Calculated properties

1. Ti2Te5Se (space group Pm): r²SCAN+D3(BJ) calculated bandgap 0.00 eV
2. zinc-blende ZnS (space group F-43m): hybrid DFT (HSE06) calculated bandgap 3.39 eV; vs observed: band gap 3.8 eV (zincblende, direct)
3. Au2ZnSnS4 (space group I-42m), in the Ag2ZnSnS4 lattice: N12-SX calculated bandgap 0.36 eV
4. KNa2SbO4 (space group I-42m): RS-DDH calculated bandgap 6.21 eV
5. YMoGe (space group P4/nmm), in the YTaGe lattice: HISS calculated bandgap 0.00 eV
6. NiCoS2 (space group P-4m2), +1.5% uniaxial strain along [100], other dimensions held: optB88-vdW calculated bandgap 0.00 eV
7. SnPtS4 (space group P-3m1), uniaxially strained by +1.5% along [1-100]: SCAN0 calculated bandgap 2.34 eV
8. Ag2HgSiSe3Te (space group Cm): hybrid DFT (HSE06) calculated bandgap 0.78 eV
9. H2ScBr5 (space group P1): DD-r²SCANH calculated bandgap 5.19 eV
10. CsCuC2 (space group P42/mmc), uniaxially strained by +0.75% along [110]: DFT-PBEsol calculated bandgap 1.57 eV
11. CsNa2YCl6 (space group R3): WC calculated bandgap 5.11 eV
12. ordered InP0.8Sb0.2 (space group I-4m2): GW (G₀W₀@r²SCAN) calculated bandgap 0.71 eV
13. monoclinic silver carbonate, [001]–[010] shear strain: +1.5%: hybrid DFT (HSE06) calculated bandgap 2.06 eV; vs observed: unstrained Ag2CO3 (monoclinic, P21/m): band gap 2.36 eV (powder, UV-vis diffuse reflectance)
14. In3AlSb3As (space group Cm): hybrid DFT (HSE06) calculated bandgap 0.51 eV
15. CsAlH2 (space group Cmcm): LAK calculated bandgap 1.09 eV
16. Ba2Zn2SnAs (space group P-6m2), on the lattice of Ba2Au2SnAs: hybrid DFT (HSE06) calculated bandgap 0.00 eV
17. CsCl2 (space group C2/m): HISS calculated bandgap 5.04 eV
18. gallium nitride (GaN): hybrid DFT (HSE06) calculated bandgap 3.19 eV; vs observed: band gap 3.4 eV (wurtzite, optical)
19. MgY2F8 (space group C2/m): hybrid DFT (HSE06) calculated bandgap 9.57 eV
20. In4BP5 (space group R3m), in the Ga4BP5 lattice: r²SCAN+D3(BJ)-ATM calculated bandgap 0.00 eV
21. BeZnTe2 (space group Pmc21): DFT (r2SCAN) calculated bandgap 2.03 eV
22. epsilon-nickel nitride: r²SCAN+rVV10 calculated bandgap 0.00 eV
23. TaNb3PN3 (space group Cm): optB88-vdW calculated bandgap 0.00 eV
24. Sc5Nb2O12 (space group C2/m), -1.5% biaxial strain in the (100) plane: DFT (r2SCAN) calculated bandgap 0.00 eV
25. RbKS5 (space group Cm), under 1.5 GPa: DFT (LDA) calculated bandgap 1.14 eV
26. Ba4Tl3InAs4 (space group Cm): hybrid DFT (HSE06) calculated bandgap 1.20 eV
27. ordered YSc0.5Al0.5N2 (space group Pmmm): DFT-PBEsol calculated bandgap 0.30 eV
28. ordered In0.6Al0.4As0.6P0.4 (space group Cm): B3LYP calculated bandgap 1.88 eV
29. chalcopyrite silver indium sulfide (space group I-42d), under biaxial strain of -1.5% in the (001) plane: GAM calculated bandgap 0.95 eV; vs observed: unstrained AgInS2 (chalcopyrite, I-42d): band gap 1.9 eV (direct, at unspecified low temperature, electroreflectance)
30. LaCoNiP2 (space group I-4m2), +2% biaxial strain in the (001) plane, other dimensions held: HSE12 (remark: doubtful: it relaxed to a cell whose proportions differ from the given one's by over 8%) calculated bandgap 0.00 eV
31. MgYIr2Ga2 (space group P-3m1): HSE12s calculated bandgap 0.00 eV
32. Cu2ScAlSe4 (space group I-42m): GW (G₀W₀@HSE06) calculated bandgap 2.43 eV